## Fe5Co4Si [R-3m], dilute Cu solute
r2SCAN meta-GGA results
Cu solution enthalpy: 0.53 eV
enthalpy of solution of Cu at saturation: 0.53 eV
ΔV_rel(Cu): 1.6 Å³
ΔH_sol(saturation) − ΔH_sol(elemental reference): 0.00 eV

## Ag2Hg2SiSe3S2 [P1]
r2SCAN meta-GGA results
compression modulus: 44 GPa

## CsBiTe2 [P-3m1], elements: metals
r2SCAN+rVV10 results
formation energy E_f of the most favorable swap defect between two different elements: 1.80 eV

## boron monoselenide [C2/m]
r2SCAN+rVV10 results
ΔEf: -0.24 eV/atom

## Pt2CuB [Immm]
r2SCAN meta-GGA results
magnetic moment per atom: 0.00 Bohr magnetons per atom

## FeNi2 [P-3m1]
r2SCAN meta-GGA results
ρ: 8.75 g/cm3
E_compound − E_competing phases: 103 meV atom⁻¹
cohesive energy per atom: 4.68 eV/atom
electronic DOS g(EF): 0.79 per eV per atom
experimental value: FeNi2 (awaruite, Pm-3m): density 8.1 g/cm³ (natural mineral, specific gravity, minor Co, S and SiO2)

## NiPtO3 [P21/c]
r2SCAN+U results
compression modulus: 218 GPa

## lithium orthotantalate [C2/m]
HSE06 hybrid DFT results
theoretical E_gap: 6.04 eV
experimental value: Li3TaO4 (alloy, Fm-3m): band gap 4.65 eV

## Sr3Ca3RhPd2 [Pnma], (101)-oriented surface
r2SCAN meta-GGA results
vacuum work function: 2.61 eV

## Hf4N5 [I4/m], (001)-oriented surface
r2SCAN meta-GGA results
surface energy: 1.40 J/m²

## CaRuO4 [Pbcn]
r2SCAN meta-GGA results
particle elongation (Gibbs–Wulff construction): 1.41
flatness of the crystal's equilibrium form: 1.05
average surface energy of the equilibrium crystal shape: 0.50 J/m²
formation energy of a 5-nanometer particle: -1.759 eV/atom

## RbHgBr3 [P4/mmm]
r2SCAN+rVV10 results
compression modulus: 26 GPa

## PaOI3 [C2/m], (20-1)-oriented surface
r2SCAN+rVV10 results
surface energy: 0.12 J/m²

## RbBe2Al7V2O18 [R-3m]
HSE06 hybrid DFT results
theoretical E_gap: 4.81 eV

## Mg2ZnO3 [Fddd]
r2SCAN+rVV10 results
magnetic moment per atom: 0.00 Bohr magnetons per atom

## K4CaUSi4O14 [P-4n2], (100) surface
the study of adsorption in HSE06+D4 (starting from r2SCAN's structures) results
E_ads of OH (HSE06+D4): 0.44 eV

## SrGe4O9 [P321]
HSE06 hybrid DFT results
theoretical lowest direct bandgap: 5.22 eV
ρ: 4.84 g/cm3
E_compound − E_competing phases: -18 meV atom⁻¹

## germanium disulfide [I-4], (001)-oriented surface
r2SCAN+rVV10 results
surface energy: 0.30 J/m²

## Li2BaHfS4 [I-42m], P replacing S
the study of a defect (r2SCAN+rVV10, along one configuration coordinate) results
acceptor-related photoluminescence bandwidth (room temperature): 0.42 eV
Huang–Rhys parameter S of the defect center: 16.6

## RbK6Li5Ba5Zn6GeF36 [Cm]
r2SCAN meta-GGA results
magnetic moment per atom: 0.00 Bohr magnetons per atom

## Li6O2Te [Pnma]
r2SCAN meta-GGA results
volume per atom: 12.8 Å³/atom

## BaNiGaO [P4/nmm], (001)-oriented surface, no spin
r2SCAN meta-GGA results
vacuum work function: 1.25 eV

## Zr4GaSb [P-6m2]
r2SCAN meta-GGA results
volume per atom: 20.9 Å³/atom

## Ti7TeO16 [P1]
r2SCAN meta-GGA results
volume per atom: 11.8 Å³/atom

## Ti4CuAu3 [P4mm]
DFT (PBEsol) results
ΔEf: -0.39 eV/atom

## Rb2GeO3 [Cmc21]
HISS results
theoretical electronic band gap at the HISS level: 5.53 eV
theoretical smallest vertical gap relative to the band gap Eg, both from HISS: 0.11 eV

## NaCaBiMoO6 [P21]
HSE06 hybrid DFT results
theoretical lowest direct bandgap: 3.11 eV
theoretical energy gap including spin-orbit interaction: 2.95 eV

## Ni14GaSb [P4/mmm]
r2SCAN meta-GGA results
formation energy E_f of the most favorable swap defect between two different elements: -0.07 eV

## Cs2NiPd29S4 [P1]
r2SCAN meta-GGA results
remark: the magnetic order is undecided
maximum on-site magnetic moment: 1.08 Bohr magnetons
Js: 0.11 T
absolute DOS spin polarization at EF: 19 %

## RbW2O6 [Pmma]
r2SCAN meta-GGA results
compression modulus: 155 GPa

## Lu2UO6 [P42/mnm], interstitial He atom
r2SCAN meta-GGA results
E_bind (single He interstitial): -1.01 eV
excess volume of the cell with one added He atom over the pristine cell: 1.8 Å³
change in total magnetic moment of the cell on adding one He atom: 0.00 Bohr magnetons

## LaSnGe [Cmcm], (131)-oriented surface
r2SCAN meta-GGA results
vacuum work function: 3.43 eV